Calculations on Ca2Sn2Se3Te3 (space group Cm) with DFT-PBEsol yield a heat of formation of -0.74 eV/atom.
With HSE06@PBE, we obtain for K2TeO3 (space group P-3) (-4.5% biaxial strain in the (0001) plane, other dimensions held) a theoretical smallest direct gap of 4.927 eV.
Calculations on TiWO5 (space group Amm2, #38) with DFT-r2SCAN (remark: doubtful: it includes the strain energy of another functional's geometry) yield a heat of formation of -2.61 eV/atom.
With DFT-r2SCAN, we obtain for ordered Hf0.5Zr0.25Ti0.25O2 (space group P2, #3) a volume of 13.4 A^3/atom.
Calculations on Si8C7Ge (space group P3m1, #156) (at 4 gigapascals) with DFT-PBE yield a density of states N(E) averaged over approximately E_F ± 0.4 eV of 0.108 states/eV per atom.
Calculations on cubic BaTiO3 (space group Pm-3m, #221) ((111) biaxial strain, ε_∥ = +2.4%, ε_⊥ = 0) with GW (G0W0 from PBEsol) yield a theoretical electronic band gap of 2.83 eV. Measurements on unstrained BaTiO3 (Pm-3m) find a band gap of 3.41 eV (thermal gap from high-temperature equilibrium conductivity (above 600 C), conductivity minimum vs PO2).
With DFT-PBEsol, we obtain for LaBiScAlO6 (space group I-4, #82) a m_h* (harmonic average over directions) of 1.199 m_e.
Calculations on ordered Ga0.25Al0.75N (space group P3m1, #156) (uniaxial strain ε = +0.8% along [0001]) with DFT-r2SCAN yield an energy relative to the unstrained structure of 0.724 meV/atom and a σ (uniaxial, tension positive) of 2.869 GPa.
Calculations on ZrTi2 (space group P6/mmm) (+0.5% biaxial strain in the (0001) plane) with DFT-PBEsol yield a lowest zone-center optical phonon frequency (negative if imaginary) of 105.5 cm^-1.
With DFT-r2SCAN, we obtain for wurtzite GaSb (space group P6_3mc, #186) ((0001) biaxial strain, ε_∥ = +1%, ε_⊥ = 0) an energy relative to the unstrained structure of 2.059 meV/atom and a mean biaxial stress (tension positive) of 1.332 GPa.
Calculations on h-BN ((0001) in-plane biaxial strain of +0.75%) with r2SCAN+rVV10 yield a volume of 9.0 A^3/atom. In experiments on unstrained BN (P63/mmc), the volume is 9.04 Å³/atom (diffraction).
Calculations on α-WO3 (space group P4/nmm, #129) ((100) in-plane biaxial strain of -1%) with DFT-PBEsol yield a unit-cell parameter c of 3.875 angstrom, a volumetric mass density of 6.983 g/cm³, a mean NN distance of 1.837 angstrom, a minimum first-shell distance around O of 1.776 angstrom, a longest O–X distance (X = first-shell neighbor) of 1.898 angstrom and an ε_⊥ (normal to the (100) plane) of 0.903 %. In experiments on unstrained WO3 (P21/c), the density is 7.16 g/cm³ (specific gravity). In experiments on unstrained WO3 (α (tetragonal), P4/nmm), a = 5.25, c = 3.915 Å (phase stable 720 to 900 C).
With DFT-PBEsol, we obtain for ordered Hf0.5Zr0.5 (space group P-6m2, #187) ((0001) in-plane biaxial strain of +1%) a unit-cell edge length a of 3.199 angstrom, a unit-cell parameter c of 5.026 angstrom, a volumetric mass density of 10.05 g/cm³, a mean NN distance of 3.119 angstrom, a minimum first-shell distance around Zr of 3.119 angstrom and a longest Zr–X distance (X = first-shell neighbor) of 3.199 angstrom.
Calculations on BaPbZr2O6 (space group Pmm2, #25) ((100) biaxial strain, ε_∥ = +3%, ε_⊥ = 0) with DFT-PBE (remark: doubtful) yield a m_h* (harmonic average over directions) of 1.855 m_e.
Calculations on wurtzite InSb with DFT-PBE yield a heat of formation of -0.11 eV/atom. Experiment gives InSb (F-43m) a formation enthalpy of -30.5 kJ/mol (298.15 K).
With DFT-PBEsol, we obtain for ordered W0.5Mo0.5O3 (space group Fm-3m, #225) a volume of 13.7 A^3/atom.
Calculations on CsCl-type MnHg (space group Pm-3m) with DFT-PBEsol (remark: not the ground state) yield a volumetric mass density of 12.39 g/cm³, a mean NN distance of 2.812 angstrom, a unit-cell edge length a of 3.247 angstrom and an average nearest-neighbor distance at the 8-coordinate Hg site of 2.812 angstrom. In the lab, MnHg (Pm-3m) shows a = 3.316 Å (CsCl type).
Calculations on TiPtSe2Te2 (space group P3m1, #156) ((0001) in-plane biaxial strain of +0.75%) with PBE+D3(BJ) (remark: doubtful: the average over energy may be far from the value at the Fermi level itself, and can even change the other way) yield a density of states N(E) averaged over approximately E_F ± 0.4 eV of 0.414 states/eV per atom.
With DFT-PBE, we obtain for Zr3Nb3C2N4 (space group P4mm, #99) ((001) in-plane biaxial strain of +1.5%) a volume of 11.9 A^3/atom.
Calculations on ordered Mg0.5Cd0.25Zn0.25O (space group P3m1, #156) ((11-20) in-plane biaxial strain of +1.2%) with DFT-PBE yield an energy relative to the unstrained structure of 1.828 meV/atom and a mean biaxial stress (tension positive) of 1.971 GPa.
Calculations on TaVC2 (space group P4/mmm) with DFT-PBEsol yield a density of states N(E) averaged over approximately E_F ± 0.2 eV of 0.506 states/eV per atom and an average Fermi velocity of 5.170 10⁵ m/s.
With PBE+D3(BJ), we obtain for NaAuClI (space group Pmm2) a volume of 26.5 A^3/atom.
With DFT (LDA), we obtain for SnBiSbTe4 (space group R3m, #160) a heat of formation of -0.07 eV/atom.
Calculations on a sheet of PbI2 with DFT-PBEsol yield a theoretical electronic band gap of 2.44 eV.
With MACE-MPA-0 (machine-learned potential), we obtain for CoSb6Te2 (space group P-62m) (at 2 GPa) a volume of 26.0 A^3/atom.
With PET-MAD-S 1.6 (machine-learned potential), we obtain for ZrTaN2 (space group P-6m2, #187) (uniaxial strain ε = -0.75% along [11-20]) an energy relative to the unstrained structure of 0.899 meV/atom and a σ (uniaxial, tension positive) of -3.409 GPa.
Calculations on TaGe (space group F-43m, #216) with LDA (VWN) yield a density of states N(E) averaged over approximately E_F ± 0.2 eV of 0.899 states/eV per atom and an average Fermi velocity of 3.535 10⁵ m/s.
Calculations on HfSnSi2O8 (space group I-4m2, #119) (-1.5% [001] uniaxial strain, lateral dimensions fixed) with DFT-PBEsol yield a m_e* of 0.43 m_e.
Calculations on MgS (space group P6_3mc, #186) with DFT-PBEsol yield a static dielectric constant ε_0 of 6.7. Experiment gives MgS (rock salt, Fm-3m) a static permittivity of 11.
Calculations on ordered In0.5Al0.5P0.5As0.5 (space group Pmm2, #25) (uniaxial strain ε = +0.5% along [001]) with DFT-PBEsol (remark: doubtful) yield a mean electronic dielectric constant ε_∞ of 10.66 and a directionally averaged long-wavelength refractive index of 3.265.
With DFT-HSE06, we obtain for Sr3V2O8 (space group R-3m, #166) (uniaxial strain ε = +1.2% along [0001]) a theoretical smallest direct gap of 5.415 eV. In experiments on unstrained Sr3V2O8 (R-3m), the band gap is 3.45 eV (powder, 295 K, UV-visible diffuse reflectance).
With r2SCAN+rVV10, we obtain for a freestanding sheet of SnSe an electron affinity (EA) of 3.31 eV.